Formula; Symmetry; Theory; Result; lab value
Sr2Co2O5; P4/mmm; r2SCAN; "density of states within about 0.2 eV of the Fermi energy 0.706 states/eV per atom; spin polarization P close to the Fermi level -77.06 %; maximum local spin moment 2.619 μ_B"; SrCoO2.5 (Ima2): ordered moment = 3.12 μB (for Co, give or take 0.13, the larger of two, on the octahedral site, at 10 K, by neutron diffraction, on a powder)
intermetallic Zr2CoNiBi2; P-4m2, #115; r2SCAN+rVV10; average volume per atom 19.7 Å³ per atom; -